Simulation summary

When carbon (No. 166) (initial symmetry R-3m, configuration 1) is calculated with rev-vdW-DF2, the cell parameter a is 2.465 angstrom, the lattice parameter c is 20.55 angstrom, the density is 2.213 g cm⁻³, the nearest-neighbor distance averaged over all atoms is 1.423 angstrom and the shortest interatomic distance involving C is 1.423 angstrom. Measurements on C (fcc) find a density of 3.515 g/cm³.
When tausonite (strontium titanium oxide) ((001) in-plane biaxial strain of -0.8%) is calculated with GW (G0W0 from PBE), the calculated band gap is 3.24 eV. In the lab, unstrained SrTiO3 (perovskite, Pm-3m) shows a band gap of 3.1 eV (indirect).
We ran MACE-MPA-0+D3(BJ) (machine-learned potential) on VBrCl (Cm) (remark: doubtful) and found that its G$_{H}$ is 14.80 GPa, its modulus of elasticity (Hill average) is 37.27 GPa and its isotropic Poisson ratio (VRH) is 0.259.
When GaAlN2 (R3m) (+2% biaxial strain in the (11-20) plane) is calculated with PBEsol, the cell parameter a is 3.178 angstrom, the lattice parameter c is 15.68 angstrom, the density is 4.599 g cm⁻³, the nearest-neighbor distance averaged over all atoms is 1.924 angstrom, the shortest N–neighbor distance in the first coordination shell is 1.916 angstrom and the d$_{max}$ from N to its first coordination shell is 1.986 angstrom.
We ran LDA on HgSnS$_{2}$ (No. 123) and found that its atomic volume is 21.1 Å³/atom.
We ran r²SCAN on KAu$_{4}$In$_{6}$ (No. 187) and found that its atomic volume is 23.3 Å³/atom. Experimentally, it has a volume of 22.70 Å³/atom (293 K, diffraction).
We ran PET-OMat-S (machine-learned potential) on Ni$_{3}$Sn$_{2}$In$_{2}$ (No. 12) and found that its G$_{H}$ is 39.86 GPa, its modulus of elasticity (Hill average) is 104.5 GPa, its isotropic Poisson ratio (VRH) is 0.311, its polycrystalline longitudinal sound velocity is 4.166 km s⁻¹, its shear sound speed (polycrystalline) is 2.180 km s⁻¹ and its elastic Debye temperature θ$_{D}$ is 276.1 K.
When ZrGeO4 (P4/nbm) is calculated with rigid-ion Morse (force field) (remark: without LO-TO splitting), the maximum zone-center phonon frequency (no LO-TO splitting) is 942 1/cm. In experiments on ZrGeO4 (I41/a), the highest zone-centre phonon is 802 cm⁻¹ (powder, Raman spectroscopy).
When K$_{2}$AuYCl$_{6}$ (No. 225) is calculated with r²SCAN, the formation energy per atom is -1.90 eV atom⁻¹.
When K$_{3}$NaCr$_{2}$O$_{8}$ (No. 164) (at a pressure of 6 GPa) is calculated with PBEsol, the calculated band gap is 2.94 eV.
When ordered Ga$_{0.8}$Al$_{0.2}$N (No. 160) (+2.25% shear deformation between [1-100] and [0001]) is calculated with PBEsol, the nearest-neighbor distance averaged over all atoms is 1.926 angstrom, the shortest Al–neighbor distance in the first coordination shell is 1.889 angstrom and the d$_{max}$ from Al to its first coordination shell is 1.925 angstrom.
When Pb2LaNbO6 (Fm-3m) is calculated with PBE, the conduction-band effective mass is 0.28 mₑ.
When calcium difluoride (No. 136) is calculated with PBE+D4, the calculated band gap is 6.69 eV. In the lab, CaF2 (Fm-3m) shows a band gap of 12.0 eV.
When stannite Cu2MnSnS4 (I-42m) is calculated with MACE-MPA-0 (machine-learned potential), the formation energy per atom is -0.43 eV atom⁻¹.
When CoPt$_{2}$Ni (No. 65) ((100) in-plane biaxial strain of -0.75%) is calculated with PBE (remark: not the ground state), the net magnetization is 0.00 μB per atom.
We ran r²SCAN on K2HfMoS6 (P4/mmm) (at 6 GPa) (remark: doubtful) and found that its average DOS within approximately ±0.2 eV of the Fermi level is 0.378 states/eV per atom.
We ran HSE06@PBE on aluminum orthotantalate (No. 36) and found that its calculated smallest direct gap is 5.029 eV.
We ran WC on L21 NiCo$_{2}$Ge and found that its average DOS within approximately ±0.2 eV of the Fermi level is 1.300 states/eV per atom, its average band velocity magnitude at E$_{F}$ is 2.242 10⁵ m/s, its DOS spin polarization near E$_{F}$ is -56.15 % and its largest local magnetic moment (spin contribution) is 0.935 μB.
We ran r2SCAN+rVV10 on Ga4PAs3 (Amm2) (+3% biaxial strain in the (001) plane) and found that its conduction-band effective mass is 0.06 mₑ. In experiments on GaP0.25As0.75 (alloy, F-43m), the electron mass is 0.15 m_e (5.7e+18 carriers per cm³, 300 K, n-type, reflectivity and Faraday rotation).
We ran PBEsol on NaMoO2 (R-3m) (+0.75% biaxial strain in the (11-20) plane) and found that its atomic volume is 10.3 Å³/atom.
We ran r²SCAN on La$_{3}$NbO$_{7}$ (No. 63) ((001) in-plane biaxial strain of -3.6%) and found that its d$_{max}$ from Nb to its first coordination shell is 2.046 angstrom and its out-of-plane strain normal to (001) is 2.771 %.
We ran PBEsol on Sr$_{2}$CaHf$_{3}$O$_{9}$ (No. 123) and found that its formation energy per atom is -3.34 eV atom⁻¹.
We ran rVV10 on PbGeCTe (No. 160) and found that its formation energy per atom is 0.70 eV atom⁻¹.
We ran PBE on Ni$_{3}$Cu$_{3}$Sn$_{2}$ (No. 166) (at a pressure of 5 GPa) and found that its atomic volume is 13.3 Å³/atom.
When TaSiC$_{2}$ (No. 160) is calculated with PBEsol, the formation energy per atom is 0.09 eV atom⁻¹.
We ran SevenNet-l3i5 (machine-learned potential) on Pd$_{2}$RuIrGe$_{2}$ (No. 187) and found that its atomic volume is 14.8 Å³/atom.
We ran PBE on HgMgS2 (P3m1) (+2% uniaxial strain along [0001]) and found that its min. optical phonon freq. at Γ (imag. as negative) is 49.38 1/cm.
When gallium monophosphide (No. 186) (at the lattice parameters of GaAs) is calculated with LDA, the elastic stiffness constant C$_{33}$ is 134.6 GPa, the elastic stiffness constant C$_{44}$ is 41.68 GPa, the isotropic Poisson ratio (VRH) is 0.132, the polycrystalline longitudinal sound velocity is 5.517 km s⁻¹, the shear sound speed (polycrystalline) is 3.594 km s⁻¹ and the elastic Debye temperature θ$_{D}$ is 417.4 K. When unstrained GaP (F-43m) is measured, the Poisson's ratio is 0.31 (single crystal), the longitudinal speed of sound is 6.3 km/s and the transverse speed of sound is 3.75 km/s. When unstrained GaP (zincblende, F-43m) is measured, the Debye temperature is 450 K.
When GeSi5N8 (Pm) (+3% uniaxial strain along [010]) is calculated with PBE0@PBE, the calculated smallest direct gap is 6.018 eV.
When Nb$_{4}$VC$_{2}$N$_{3}$ (No. 8) ((001) in-plane biaxial strain of -2%) is calculated with PET-OMat-S (machine-learned potential), the E$_{strained}$ − E$_{unstrained}$ is 14.76 meV per atom and the average in-plane normal stress (+ tensile, − compressive) is -10.95 GPa.
We ran r2SCAN0 on HfGeTi$_{2}$O$_{8}$ (No. 25) (+1.5% shear deformation between [010] and [001]) and found that its calculated band gap is 4.99 eV.
We ran GFN1-xTB (tight binding) on CoNi$_{3}$Si$_{8}$ (No. 221) ((111) in-plane biaxial strain of -1.5%) and found that its E$_{strained}$ − E$_{unstrained}$ is 2.362 meV per atom and its average in-plane normal stress (+ tensile, − compressive) is -1.952 GPa.